- Pd$_{2}$PtCu [P4/mmm, no. 123], at the lattice parameters of Pd$_{2}$PtAu: PBEsol (remark: without LO-TO splitting) maximum zone-center phonon frequency (no LO-TO splitting) 179 1/cm
- ZnHfO3 [R-3]: HSE06 m$_{e}$* 0.41 m₀
- HfZrTi$_{2}$N$_{4}$ [Pmm2, no. 25]: PBEsol bulk modulus 276 GPa
- Ba$_{3}$InN$_{3}$ [P6$_{3}$/m, no. 176]: PBEsol E$_{form}$ -0.43 eV/atom
- Ca$_{2}$AgCd [Fm$\bar{3}$m, no. 225]: rev-vdW-DF2 E$_{form}$ -0.35 eV/atom
- spinel CdIn2O4 [Fd-3m], +2.4% biaxial strain in the (111) plane: PBEsol mean atomic volume 14.2 Å³ per atom [lab value: unstrained CdIn2O4 (Fd-3m): volume = 13.75 Å³/atom (diffraction)]
- ScHfIr$_{2}$ [I4/mmm, no. 139]: PET-OMat-S (machine-learned potential) bulk modulus 185 GPa
- MgO [Fm-3m], +4.5% shear strain between [001] and [110]: PET-MAD-S 1.6 (machine-learned potential) elastic strain energy 9.261 meV per atom, shear stress σ$_{s}$ 7.109 GPa
- CaZn$_{3}$Ge [P4mm, no. 99]: r2SCAN density of states N(E) averaged over approximately E$_{F}$ ± 0.2 eV 0.224 states/eV per atom, Drude ħω_p (rms average over x, y and z) 5.420 eV, in-plane Drude plasma frequency 5.538 eV, Drude plasma energy ħω_p along the c axis 5.177 eV, orientation-averaged ρλ product 16.55 10⁻¹⁶ Ω m², resistivity–mean free path product in the basal plane 15.29 10⁻¹⁶ Ω m²
- IrCu [P4/nmm, no. 129]: PET-OMAD-S (machine-learned potential) min. optical phonon freq. at Γ (imag. as negative) 118.7 1/cm
- Mg$_{6}$SO$_{3}$Se$_{2}$ [P1, no. 1], +3% (100) biaxial strain, out-of-plane dimension fixed: DD-RSH-CAM calculated direct gap E$_{g}$,dir 3.439 eV
- Mo$_{3}$Ni [Pm$\bar{3}$n, no. 223]: MACE-MPA-0 (machine-learned potential) arithmetic mean of the Voigt and Reuss shear moduli 94.62 GPa, Young's modulus (Voigt–Reuss–Hill average) 255.0 GPa, stiffness matrix element C11 458.0 GPa, stiffness matrix element C12 189.4 GPa, stiffness matrix element C44 74.61 GPa, Poisson's ratio from the Hill-averaged bulk and shear moduli 0.348